DFT results

Within r²SCAN, a neutral Mo vacancy in Ti3Mo2Cu (space group P4/mmm) (24-atom cell) is found to have a density of states within about 0.4 eV of the Fermi level of 1.088 states/eV per atom.
Neutral antisite Y on the La sublattice in LaYBi2 (space group R-3m, rhombohedral) (28-atom cell) was studied in PBEsol, where its density of states within about 0.4 eV of the Fermi level equals 0.188 states/eV per atom.
A Ca substitutional on Ba in trigonal barium disilicide (space group P-3m1, trigonal) (16.7% Ca) was studied in HSE06, where its density of states within about 0.4 eV of the Fermi level equals 0.184 states/eV per atom.
Ti4Ni3Ag5Al4 (space group P-43m, cubic) was studied in vdW-DF2, where its density of states within about 0.4 eV of the Fermi level equals 0.614 states/eV per atom and its energy of mixing from TiAg2Al and TiNi2Al in the Fm-3m structure equals 55.40 meV/atom.
Bi2CuO4 (space group P4/ncc) was studied in PBEsol (remark: not the ground state; doubtful: the moment doesn't fit the electron count, so bands are partly filled on this k-mesh), where its density of states within about 0.4 eV of the Fermi level equals 0.167 states/eV per atom, its spin polarisation near the Fermi level equals 46.69 % and its largest spin moment on one atom equals 0.530 μB. When it is measured, the ordered moment is 0.93 μB (for Cu, 1.5 K, neutron powder diffraction).
Within HSE06, a Mo substitutional on Co in Co2AlSi2 (space group P-3m1, trigonal) (5.56% Mo) is found to have a density of states within about 0.4 eV of the Fermi level of 0.234 states/eV per atom.
NbVCr4 (space group F-43m, cubic) was studied in MS-PBEl, where its density of states within about 0.4 eV of the Fermi level equals 1.095 states/eV per atom.
A Cl substitutional on O (site 3 of 3) in CaNb3O6 (space group Immm, orthorhombic) (1 in 24) was studied in PBEsol, where its density of states within about 0.4 eV of the Fermi level equals 0.371 states/eV per atom.
Mg substituting for Ag (4-fold site) in Ba2Ag3GaAl4 (space group P-4m2) (16.7% Mg) was studied in BEEF-vdW, where its density of states within about 0.4 eV of the Fermi level equals 0.581 states/eV per atom.
Pu4O4ICl3 (space group I4mm, tetragonal) was studied in PBEsol (remark: doubtful), where its density of states within about 0.4 eV of the Fermi level equals 1.841 states/eV per atom and its spin polarisation near the Fermi level equals 100 %.
Within r²SCAN, a neutral vacant Pt site in PtPdNi2 (space group Cm, monoclinic) (36-atom cell) is found to have a density of states within about 0.4 eV of the Fermi level of 0.942 states/eV per atom, a spin polarisation near the Fermi level of -61.91 %, a net spin moment of the cell of 21.17 μB and a largest spin moment on one atom of 1.036 μB.
Sn3Si5C6Ge2 (space group P1, triclinic) was studied in SOGGA, where its density of states within about 0.4 eV of the Fermi level equals 0.137 states/eV per atom.
Within PBEsol, neutral antisite Bi on the Cu sublattice (4-fold site) in Cu7BiO12 (space group Im-3, cubic) (40-atom cell) is found to have a density of states within about 0.4 eV of the Fermi level of 0.403 states/eV per atom.
A Pt substitutional on Ti in L12 TiRh3 (1 in 8) was studied in optB86b-vdW, where its density of states within about 0.4 eV of the Fermi level equals 0.914 states/eV per atom.
Within HSE06, Ru6Co8CuAg (space group P1, triclinic) is found to have a density of states within about 0.4 eV of the Fermi level of 0.466 states/eV per atom, a spin polarisation near the Fermi level of -16.28 % and a largest spin moment on one atom of 2.188 μB.
L12 TaRh3 (space group Pm-3m) was studied in MS1, where its density of states within about 0.4 eV of the Fermi level equals 0.459 states/eV per atom.
Within PBEsol, neutral antisite Se on the S sublattice in ordered CdS0.5Se0.5 (space group Pmmn, orthorhombic) (32-atom cell) is found to have a density of states within about 0.4 eV of the Fermi level of 0.280 states/eV per atom.
A neutral Ir-on-Bi antisite in IrAgBi2O8 (space group P2/m) (24-atom cell) was studied in LDA, where its density of states within about 0.4 eV of the Fermi level equals 0.528 states/eV per atom.
A neutral Al self-interstitial in La3AgAl3Ge2 (space group P31m, trigonal) (27-atom cell) was studied in N12, where its density of states within about 0.4 eV of the Fermi level equals 0.542 states/eV per atom.
Within optPBE-vdW, Li5AgCu (space group Imm2, orthorhombic) is found to have a density of states within about 0.4 eV of the Fermi level of 0.364 states/eV per atom.
A neutral vacant Ga site in YRuGa (space group P-6m2, hexagonal) (36-atom cell) was studied in PBEsol, where its density of states within about 0.4 eV of the Fermi level equals 0.634 states/eV per atom.
Within r²SCAN+SOC, an Au substitutional on Pd in PdNiGe (space group P4/nmm, tetragonal) (12.5% Au) is found to have a density of states within about 0.4 eV of the Fermi level of 0.292 states/eV per atom.
Within HSE06, a neutral vacant Au site in La3Rh7Au2 (space group C2/m, monoclinic) (36-atom cell) is found to have a density of states within about 0.4 eV of the Fermi level of 0.517 states/eV per atom.
Within TPSS, a Pt substitutional on Ru (site 1 of 2) in ordered Hf0.5Zr2.5Ru2 (space group P4/mmm, tetragonal) (25% Pt) is found to have a density of states within about 0.4 eV of the Fermi level of 0.703 states/eV per atom.